Computed values

LaSb5O12 [R-3m], -1.2% biaxial strain in the (0001) plane by CHGNet 0.3.0+D3(BJ) (machine-learned potential) => energy difference ΔE with respect to the unstrained lattice 2.633 meV per atom, average in-plane normal stress (+ tensile, − compressive) -2.530 GPa
CoNi2Si6 [Immm], -2.4% biaxial strain in the (001) plane by DFT-LDA => cell volume per atom 12.1 A^3/atom
MnAu2 [I4/mmm] by DFT (PBE) => DOS near EF (about ±0.2 eV) 0.310 states/eV per atom, Fermi-surface average of vF 8.138 10⁵ m/s, spin polarisation in the vicinity of the Fermi level -0.92 %, maximum local spin moment 3.838 μ_B; vs measured: ordered moment 3.5 μB (for Mn)
Ba3Mn2O8 [R-3m], [0001] axis strained uniaxially by +1.5% by r2SCAN+rVV10 (remark: doubtful) => reciprocal of the direction-averaged inverse hole effective mass 4.416 m0